tetragonal calcium fluoroberyllate (CaBeF4) (space group I4_1/amd)
functional: r2SCAN
bulk modulus B: 81 GPa

cubic BiCu6O8 (space group Fm-3m)
functional: r2SCAN
bulk modulus B: 139 GPa

orthorhombic CsNaWOF6 (space group Cmc2_1)
functional: r2SCAN
bulk modulus B: 33 GPa

pyrochlore yttrium dititanate
functional: r2SCAN+U
bulk modulus B: 203 GPa
experimental value: bulk modulus 170.7 GPa (single crystal, resonant ultrasound spectroscopy)

orthorhombic ZrAl2Si (space group Pmma)
functional: r2SCAN
bulk modulus B: 106 GPa

rhombohedral Cd8TeS15 (space group R3)
functional: r2SCAN+rVV10
bulk modulus B: 68 GPa

tetragonal chromium ferrite (Fe2CrO4) (space group P4_122)
functional: r2SCAN+U
bulk modulus B: 185 GPa

hexagonal Na2Li6Ir6As7 (space group P-6)
functional: r2SCAN+rVV10
bulk modulus B: 101 GPa

triclinic VRu3Ir2 (space group P1)
functional: r2SCAN
bulk modulus B: 334 GPa

LuSc22MoSe24S24 (space group P1)
functional: r2SCAN
bulk modulus B: 55 GPa

cubic Li3Pd (space group Fm-3m)
functional: r2SCAN
bulk modulus B: 38 GPa

orthorhombic Al5AsP4 (space group Cmc2_1)
functional: r2SCAN+rVV10
bulk modulus B: 89 GPa